Co5Ga4Al in No. 123, uniaxial strain ∥ [110]: +0.75% by HSE06 hybrid DFT => calculated E_gap 0.00 eV
KP3O8 in No. 12 by DFT (PBEsol) => static relative permittivity 7.2
La4PdO7 in No. 12, uniaxial strain ∥ [001]: -0.5% by HSE06 hybrid DFT => mean atomic volume 15.3 Å^3/atom; vs experiment: unstrained La4PdO7 (C2/m): volume 15.51 Å³/atom (diffraction)
OsSbP in No. 31 by rSCAN => heat of formation -0.28 eV per atom
CrMnSb2O8 in No. 65, +1.5% shear, axes [010] and [100] by optPBE-vdW => magnetization M 0.57 μB/atom
Ba6SnO8 in No. 225 by SevenNet-0 (machine-learned potential) => arithmetic mean of the Voigt and Reuss shear moduli 35.63 GPa, Hill-averaged Young's modulus 90.94 GPa, elastic stiffness coefficient c11 115.9 GPa, elastic stiffness coefficient c12 43.67 GPa, elastic stiffness coefficient c44 35.31 GPa, νH 0.276
K6ZnCdH10 in No. 121, biaxial ε∥ = +1%, (001) plane by r2SCAN meta-GGA => electron band mass 0.62 m_0
Sc4RhNi2Ga in No. 166 by r2SCAN meta-GGA => mean atomic volume 16.8 Å^3/atom
Fe3Au8 in C2/m, spins alternating (010) planes by r2SCAN meta-GGA => magnetization M 0.00 μB/atom
SrTiO3 in No. 74 by DFT (PBEsol) => hole conductivity effective mass (directional harmonic mean) 1.471 m_0
Sr2V2O5 in No. 47 by HSE06 hybrid DFT => calculated E_gap 0.00 eV
hexagonal Ni2In in P63/mmc by PBEsol+DMFT => long-time d-shell moment in the paramagnet (maximum over sites) 0.132 Bohr magnetons, largest instantaneous d-shell moment m_inst 1.000 Bohr magnetons, ratio of the quasiparticle effective mass to the band mass 1.501